First-principles data

formula; space group; system; expt.; method; remark; cell volume per atom [Å3/atom]
C16H22Br6F2N2Sn; P-1, #2; -; volume = 12.91 Å³/atom (296 K, diffraction); HSE06+D3(BJ); doubtful: the cell isn't fully relaxed; 12
HfPd7; Fm-3m; at 6 GPa; -; DFT (PBEsol); -; 15
Fe2AlGe; P4/mmm, #123; P4/mmm ordered phase, 67% dissimilar pairs; -; PET-OMat-S (machine-learned potential); -; 12
B2 PdIn; -; (111) biaxial strain, ε = -1.5%; -; LAK; -; 18
ordered GaSe0.5S0.5; R3m, #160; (0001) biaxial strain, ε = +1%; -; rev-vdW-DF2; -; 24
Al2Ga2N3As; P3m1; -1.2% uniaxial strain along [0001]; -; DFT (r2SCAN); -; 13
MgAl2Nb6C3; Cm, #8; Cm ordered phase, 33% dissimilar pairs; -; PET-MAD-S 1.6 (machine-learned potential); -; 15
As2S3; P-1, #2; +1% [010] uniaxial strain; unstrained As2S3 (P-1): volume = 24.42 Å³/atom (diffraction); HSE06+D3; -; 26